DFT results

With PET-OMat-S (machine-learned potential), we obtain for In3PAs2 (P3m1, No. 156) (P3m1 order with 17% unlike pairs) an average volume per atom of 29 Å3/atom. With PET-OMat-S (machine-learned potential), we obtain for Ce2TeS (P4/mmm) (-0.5% biaxial strain in the (100) plane) an average volume per atom of 28 Å3/atom. With GGA-PBEsol, we obtain for ordered Sn0.5Ge0.5O2 (Cmmm, No. 65) (remark: without LO-TO splitting) a top zone-centre optical mode of 773 cm⁻¹. With HSE06@PBE, we obtain for SnGe3Se3Te (Pm, No. 6) (-0.75% uniaxial strain along [010]) a theoretical band gap of 0.9 eV. With WC, we obtain for aluminum tantalate (Cmmm, No. 65) an average volume per atom of 10 Å3/atom. When AlTaO4 (C2/m) is measured, the volume is 11.73 Å³/atom (diffraction). With r²SCAN, we obtain for Be5Sc (P6/mmm, No. 191) (-1.5% biaxial strain in the (0001) plane, other dimensions held) a N(E) within ~0.2 eV of E_F of 0.259 states/eV per atom, an energy relative to the unstrained structure of 4.428 meV per atom and an average in-plane normal stress (+ tensile, − compressive) of -4.482 GPa. With WC+SOC, we obtain for LaRu2Si2 (I4/mmm) a N(E) within ~0.2 eV of E_F of 0.447 states/eV per atom. With DFT-LDA, we obtain for In4PAs3 (I212121) an average volume per atom of 27 Å3/atom. With GW (G₀W₀@PBE), we obtain for epsilon-iron monosilicide (P213, No. 198) (remark: doubtful: the step to a band edge, which was taken from another method's bands, may not hold here) a theoretical band gap of 0.2 eV. Measurements on it find a band gap of 0.06 eV (B20 cubic chiral, single crystal, electrical resistivity). With MACE-MPA-0 (machine-learned potential), we obtain for Co2NiAl (P-6m2, No. 187) (remark: without LO-TO splitting) a top zone-centre optical mode of 334 cm⁻¹. Calculations on Sc3AlO6 (Cm) with SevenNet-0 (machine-learned potential) yield a lowest optical-branch frequency at the BZ center (negative for an imaginary mode) of 21.42 cm⁻¹. Calculations on FeCo2Se4 (C2/m, No. 12) with GGA-PBE yield a N(E) within ~0.2 eV of E_F of 0.570 states/eV per atom, a spin polarization near the Fermi level of -2.29 % and a maximum site-projected spin moment of 2.145 Bohr magnetons. Calculations on RbKCr2F8 (Pmmn, No. 59) with r²SCAN yield a net magnetic moment μ of 0.0 Bohr magnetons per atom. Calculations on Na2SnTeO6 (R-3, No. 148) with GGA-PBEsol yield a density of 5.500 g/cc and an a-axis lattice constant of 5.503 Å. With GGA-PBE, we obtain for Zr2SnHfO8 (I-42m, No. 121) an electron effective mass m* of 0.72 mₑ. With PET-OMat-S (machine-learned potential), we obtain for AgCuSnBi (Pmm2) a Hill shear modulus of 12.60 GPa, an E_VRH of 35.34 GPa, a Poisson's ratio (Hill) of 0.402, a longitudinal sound velocity v_l (polycrystalline) of 2.930 km/s, a transverse acoustic velocity v_T in polycrystalline form of 1.184 km/s and an elastic Debye temperature θ_D of 140.3 K.